Computed values

- MoSe₈Sn₂V (P2/m), external pressure of 6 GPa: rev-vdW-DF2 a-axis lattice constant 6.712 Å, length of lattice vector b 3.463 Å, c lattice constant 10.83 Å, ρ 6.718 g cm⁻³, mean nearest-neighbour distance 2.526 Å, minimum first-shell distance around V 2.447 Å
- silver antimonate (Fd3̄m): PET-MAD-S 1.6+D3(BJ) (machine-learned potential) volume 14 Å³/atom; vs observed: volume 13.44 Å³/atom (298 K, diffraction)
- Ge₂Sn (C2/m), +1% biaxial strain parallel to (001): PBEsol a-axis lattice constant 14.08 Å, length of lattice vector b 4.260 Å, c lattice constant 5.948 Å, ρ 5.435 g cm⁻³, mean nearest-neighbour distance 2.531 Å, minimum first-shell distance around Sn 2.637 Å
- CaCl₄Cu, 2D form: PBEsol calculated energy band gap 0.0 eV